DFT results

EuAg2GaGe in I4mm was studied in MACE-MPA-0 (machine-learned potential), where its shear modulus (Hill average) equals 24.03 GPa, its Young's modulus (Hill average) equals 63.37 GPa, its elastic constant C11 equals 87.39 GPa, its elastic constant C12 equals 35.22 GPa, its elastic constant C13 equals 49.22 GPa and its elastic constant C33 equals 83.66 GPa.
Within rVV10, Sb6S3Se2Te4 in #8 is found to have a lattice constant a of 21.76 Å, a lattice constant b of 4.189 Å, a lattice constant c of 10.32 Å, a density of 5.466 g/cm³, a mean distance to the nearest neighbour of 2.865 Å and a β of the conventional cell of 105.1 °.
TiTe3 in P21/m was studied in BEEF-vdW, where its volume equals 28.9 Å³/atom.
delafossite AgAlO2 in R-3m (+0.8% biaxial strain in the (10-10) plane) was studied in r2SCAN+D4, where its volume equals 11.0 Å³/atom. Experimentally, unstrained AgAlO2 (P63/mmc) has a volume of 11.09 Å³/atom (diffraction).